alpha-BeSO<sub>4</sub> (at 3 GPa) was studied in GW (G0W0 from PBEsol), where its theoretical band gap equals 10.5 eV.

Within mBEEF, LuTaN<sub>2</sub> [P6<sub>3</sub>/mmc, No. 194] is found to have a theoretical band gap of 0.0 eV.

Within r2SCAN, TaRhPtZn [I-4m2] is found to have a theoretical band gap of 0.0 eV.

Mn<sub>2</sub>B [I4/mcm, No. 140] (+2% biaxial strain in the (100) plane, other dimensions held) was studied in r2SCAN, where its theoretical band gap equals 0.0 eV. In experiments on unstrained Mn2B (phase not stated), the band gap is 0 eV (a metal, no gap).

YOs<sub>2</sub>P<sub>2</sub> [I4/mmm, No. 139] was studied in HSE06, where its theoretical band gap equals 0.0 eV.

Within HSE06, HgCd<sub>3</sub>Te<sub>4</sub> [Amm2, No. 38] (on the lattice of HgZn3Te4) is found to have a theoretical band gap of 1.4 eV. In experiments on Cd0.75Hg0.25Te (alloy, F-43m), the optical gap is 1.03 eV (film, electrodeposited, annealed at 300 C, optical absorption).

Within HSE06, CdInSbSe [R3m, No. 160] (on the lattice of CdGaSbSe) is found to have a theoretical band gap of 0.5 eV.

TiSnS3Se [Pm] (at 8 GPa) was studied in HSEsol, where its theoretical band gap equals 0.0 eV.

Within DSH, CaZrSn2O7 [C2] is found to have a theoretical band gap of 6.2 eV.

Within DSH, SnSe [P2<sub>1</sub>/m, No. 11] is found to have a theoretical band gap of 0.4 eV. In experiments on SnSe (Pnma), the band gap is 0.88 eV (polycrystal, 95% dense, UV-Vis-NIR reflectance).

Within mBJ, RbBe<sub>4</sub>As<sub>3</sub> [P4/mmm, No. 123] (on the lattice of KBe4As3) is found to have a theoretical band gap of 1.1 eV.

WF<sub>3</sub> [C2/m, No. 12] (+1.6% biaxial strain in the (001) plane) was studied in HISS, where its theoretical band gap equals 1.3 eV.

Within HSE06, TiGe<sub>2</sub> [Fddd, No. 70] (on the lattice of TiSi2) is found to have a theoretical band gap of 0.0 eV. Measurements on unstrained TiGe2 (Fddd) find a band gap of 0 eV (metallic, no gap).

BaMgSbH [P3m1, No. 156] was studied in DD-RSH-CAM, where its theoretical band gap equals 2.3 eV.

Pb4As2ClBr [P2/m] was studied in LDA, where its theoretical band gap equals 0.0 eV.

Hf3SSe2Te3 [P3m1] (-3% biaxial strain in the (0001) plane) was studied in r²SCAN+D3(BJ), where its theoretical band gap equals 0.0 eV.

TiMnRhGe [F-43m] was studied in PBEsol, where its theoretical band gap equals 0.2 eV.

Ta<sub>3</sub>C<sub>2</sub>P [P6<sub>3</sub>/mmc, No. 194] was studied in HSE12s, where its theoretical band gap equals 0.0 eV.

Ba<sub>3</sub>Ti<sub>2</sub>O<sub>7</sub> [Fmm2, No. 42] (at 7.5 GPa) was studied in B1WC, where its theoretical band gap equals 3.3 eV.

Within r2SCAN, Ca<sub>2</sub>Au<sub>2</sub>AsBi [P3m1, No. 156] is found to have a theoretical band gap of 0.0 eV.

Within HSE06, Cs2TlInBr4 [P2/m] is found to have a theoretical band gap of 3.5 eV.

Cs<sub>2</sub>Li<sub>3</sub>AgCl<sub>4</sub>I<sub>2</sub> [P1, No. 1] was studied in PBEsol, where its theoretical band gap equals 3.6 eV.

Cs<sub>2</sub>KRbCa<sub>4</sub>Sb<sub>4</sub> [I4mm, No. 107] (-1.5% uniaxial strain along [100]) was studied in HSE06, where its theoretical band gap equals 2.1 eV.

K3ZnF6 [P-1] (+3% biaxial strain in the (001) plane, other dimensions held) was studied in HSE03 (remark: doubtful: a missing or small moment may come from starting with too little spin, or none), where its theoretical band gap equals 0.0 eV.